Simulation summary

Compound  Symmetry  Case  measured  Method  Remark  Result
Bi4PO4Cl  C2/m  -3% biaxial strain in the (001) plane  -  PBE  -  cell length a 12.23 angstrom; b lattice parameter 3.768 angstrom; length of lattice vector c 8.325 angstrom; volumetric mass density 8.563 g/cc; mean NN distance 2.386 angstrom; shortest bond length from Bi to its first coordination sphere 2.219 angstrom
RbKHo2S4  C2/m  -  -  PBE  -  total magnetic moment per atom 1.00 μB per atom
K4PBr  R-3m  -  -  PBEsol  -  C44 5.91 GPa
Cs2CuCl4 (caesium tetrachlorocuprate)  I4/mmm  -  -  PBEsol  -  volumetric mass density 3.873 g/cc; mean NN distance 2.683 angstrom; cell length a 4.979 angstrom; ⟨dNN⟩ (Cu site, 6-fold coordination) 2.437 angstrom
WMoCSi  P3m1  -  -  rSCAN  -  heat of formation -0.05 eV/atom
Pd2Au2In3Sn  Amm2  +2.4% uniaxial strain along [001], other dimensions held  -  LDA  doubtful  strain energy 4.914 meV/atom
O3-potassium chromium disulfide  -  -1.2% biaxial strain in the (0001) plane  unstrained KCrS2 (R-3m): ordered moment 3.04 μB (for Cr, by neutron scattering)  r2SCAN  -  maximum local spin moment 3.076 μB; strain energy 2.649 meV/atom; average in-plane stress (tensile positive) -1.696 GPa
Sr2RuNbO6  P4/mmm  +2% uniaxial strain along [001]  -  PBEsol  -  DOS near EF (about ±0.2 eV) 0.251 states/eV per atom; spin polarisation near the Fermi level -34.45 %; maximum local spin moment 0.707 μB; strain energy 3.528 meV/atom; axial stress under uniaxial loading (tensile positive) 4.917 GPa
Cs2LiInCl6  P4/mmm  -0.8% biaxial strain in the (001) plane  -  HSE06@PBE  -  theoretical lowest direct bandgap 2.526 eV
H4MgZnO4  C2/m  -0.75% uniaxial strain along [010]  -  PBE+D3(BJ)  -  strain energy 0.192 meV/atom; axial stress under uniaxial loading (tensile positive) -1.018 GPa
PbTiO3 (lead titanium oxide)  R3m  -  PbTiO3 (P4mm): density 7.9 g/cm³ (single crystal)  PBEsol  -  cell length a 5.561 angstrom; length of lattice vector c 6.897 angstrom; volumetric mass density 8.174 g/cc; mean NN distance 1.996 angstrom; shortest bond length from O to its first coordination sphere 1.868 angstrom; longest O bond length in the first coordination shell 2.102 angstrom
GeSe  P63mc  -  -  LDA  -  E − E(Pnma) 155.9 meV/atom
TaNbO5  Pmm2  -0.5% uniaxial strain along [001]  -  PBE  -  longest O bond length in the first coordination shell 2.173 angstrom; average transverse strain 0.182 %
Bi2Te3 (dibismuth tritelluride)  -  2D sheet  -  PBE  doubtful  hole eff. mass (directional harmonic avg.) 0.681 m₀
Pd2Au  Cmcm  at 8 GPa  -  PBEsol  -  cell length a 3.890 angstrom; b lattice parameter 11.66 angstrom; length of lattice vector c 3.904 angstrom; volumetric mass density 15.37 g/cc; mean NN distance 2.737 angstrom
W2SSe3  C2/m  +3% shear strain between [010] and [100]  -  HSE06@PBE  -  theoretical VBM–CBM gap 1.36 eV
β-Si3N4  P63/m  -1.6% biaxial strain in the (10-10) plane  unstrained Si3N4 (cubic spinel, Fd-3m): band gap 4.8 eV (powder, soft X-ray absorption and emission spectroscopy)  r2SCAN  -  theoretical lowest direct bandgap 5.419 eV
Fe5Ni2  C2/m  +1.2% biaxial strain in the (001) plane  -  PBE  -  DOS near EF (about ±0.2 eV) 1.011 states/eV per atom; spin polarisation near the Fermi level -54.46 %; maximum local spin moment 2.680 μB; strain energy 3.255 meV/atom; average in-plane stress (tensile positive) 3.966 GPa
HfZr2Ti3N6  Cm  +3% biaxial strain in the (001) plane  -  SCAN  -  DOS near EF (about ±0.4 eV) 0.399 states/eV per atom
PbO (plumbous oxide)  -  2D sheet  -  LDA  doubtful: the cell isn't fully relaxed  CBM depth below vacuum 2.34 eV
In4PAsSb2  I-4  +1.5% biaxial strain in the (001) plane  -  r2SCAN+rVV10  -  theoretical lowest direct bandgap 0.255 eV
InTlNSb  P3m1  -  -  PBEsol  -  cell volume per atom 23.1 Å^3/atom
HfTa3C4  Pm-3m  on the lattice of Ta3NbC4  -  MACE-MPA-0 (machine-learned potential)  -  GH 239.4 GPa; Hill Young's modulus EH 594.6 GPa; C11 774.7 GPa; C12 188.1 GPa; C44 209.0 GPa; ν (Hill average) 0.242
Ta2PtCu  P4/mmm  -  -  PBE  -  heat of formation -0.12 eV/atom
PtNi3GeSi3  Pm  +1.5% uniaxial strain along [001]  -  PBE  -  cell volume per atom 13.5 Å^3/atom
PtNi2  I4/mmm  -  -  r2SCAN  -  lowest zone-centre optic mode frequency (negative when imaginary) 133.7 1/cm
cubic perovskite caesium calcium fluoride  Pm-3m  -  shear modulus 30.6 GPa (Voigt average of measured elastic constants), C11 102 GPa, C12 25.3 GPa, C44 25.5 GPa  r2SCAN  -  GH 31.30 GPa; Hill Young's modulus EH 79.11 GPa; C11 114.4 GPa; C12 26.42 GPa; C44 24.86 GPa
KCd4P3  R-3m  -  -  HSEsol  -  theoretical lowest direct bandgap 0.535 eV
TiSnSe4  -  2D sheet  -  PBE  -  cell length a 3.647 angstrom; b lattice parameter 6.632 angstrom; mean NN distance 2.614 angstrom; vertical height h between the lowest and highest atoms 3.163 angstrom; shortest bond length from Sn to its first coordination sphere 2.724 angstrom; longest Sn bond length in the first coordination shell 2.774 angstrom
YFe3Ni4O12  Im-3  -  -  PBE+U  -  cell volume per atom 10.1 Å^3/atom
CuPdNiGa  F-43m  at 2.5 GPa  -  PBE  -  cell volume per atom 12.9 Å^3/atom
Ca3AsSb  Pm-3m  +1.2% uniaxial strain along [110]  -  PBE+D3(BJ)  -  cell volume per atom 31.9 Å^3/atom